| formula | symmetry | system | theory | remark | result | lab value |
|---|---|---|---|---|---|---|
| Ge3SiC2 | Cm | at p = 7.5 GPa | r2SCAN | - | density of states within about 0.2 eV of the Fermi level 0.061 states/eV per atom | - |
| MnNi5Ag6 | Immm | - | rMS-RPBEl | - | net magnetic moment 0.5 μB per atom | - |
| Ge7Si2C | R3m | - | GFN1-xTB (tight binding) | - | density of states within about 0.2 eV of the Fermi level 0.099 states/eV per atom | - |
| PrVOSe2 | C2/m | biaxially strained by -1.5% in the (001) plane, cell otherwise fixed | PET-OMat-S (machine-learned potential) | - | energy relative to the unstrained cell 6.061 meV/atom; mean in-plane stress, positive in tension -3.426 GPa | - |
| SrHOBr | P6_3mc | - | PBEsol | - | lowest optical phonon at the zone centre (negative if imaginary) 33.33 cm⁻¹; mean electronic relative permittivity 3.131; long-wavelength refractive index (mean over directions) 1.769; birefringence (extraordinary less ordinary index) -0.010 | - |
| Li3Y3AgCuZn | P-6 | - | PET-OMat-S (machine-learned potential) | - | elastic constant C44 16.81 GPa; Poisson's ratio (Hill average) 0.421; longitudinal speed of sound in a polycrystal 3.366 km/s; transverse speed of sound in a polycrystal 1.245 km/s; elastic Debye temperature 151.6 K | - |
| BeAu2F4 | I-42m | - | PBEsol | - | volume 14 Å³ per atom | - |
| ScB2N3 | P63/m | on the lattice of AlB2N3 | evGW0@r2SCAN | - | computed smallest direct gap 3.363 eV | - |
| Ti5WRu4 | P4/mmm | - | PBEsol | - | formation energy -0.6 eV per atom | - |
| Mg2Y3Al | P-3m1 | - | WC | - | bulk modulus 52 GPa | - |
| Hf2SSe3 | P3m1 | under biaxial strain of -3% in the (0001) plane | r2SCAN | - | computed smallest direct gap 1.450 eV | unstrained Hf2SSe3 (alloy, P-3m1): band gap 1.35 eV (300 K, optical absorption edge) |
| V2MoAl | P4_2/mmc | -0.5% [110] uniaxial strain | PBEsol | - | volume 14 Å³ per atom | - |
| HfPd8 | I4/mmm | - | HSE06 | - | density of states within about 0.2 eV of the Fermi level 0.589 states/eV per atom | - |
| Sc3CoIn | P6_3/mmc | -0.8% [1-100] uniaxial strain | PBEsol | - | volume 20 Å³ per atom | - |
| Mn3FeCo2Ni6 | Pmm2 | - | PBEsol | - | lattice constant a 3.544 Å; lattice constant b 4.903 Å; lattice constant c 7.401 Å; density 8.918 g/cm³; mean distance to the nearest neighbour 2.425 Å; shortest distance from Co to its first shell of neighbours 2.384 Å | - |
| Zr5Se3S | Cm | - | optPBE-vdW | - | formation energy -1.2 eV per atom | - |
| Cu4GeTe5 | R-3m | - | r2SCAN | - | shear modulus (Hill average) 31.33 GPa; Young's modulus (Hill average) 82.16 GPa; elastic constant C11 112.1 GPa; elastic constant C12 49.86 GPa; elastic constant C13 55.90 GPa; elastic constant C33 105.8 GPa | - |
| Y4SeTe5 | C2/m | - | HSE06 | doubtful | computed band gap 0.3 eV | - |
| HfW4Si3C8 | P3m1 | +1.5% biaxial strain in the (0001) plane | PBEsol | - | volume 12 Å³ per atom | - |
| RbAgSiF6 | P312 | - | r2SCAN | - | bulk modulus 28 GPa | - |
| RbHgCO3F | P-6m2 | - | PBEsol | - | density of states within about 0.2 eV of the Fermi level 0.296 states/eV per atom | - |
| MgSc2Rh | P4/mmm | - | LDA | doubtful | mean Fermi velocity 2.902 10⁵ m/s | - |
| Cu2MnHfS4 | I-42m | under biaxial strain of -1% in the (010) plane | r2SCAN+rVV10 | - | net magnetic moment 0.0 μB per atom | - |
| SiSe | Imma | - | HSE06+D3(BJ) | - | computed band gap 0.8 eV | - |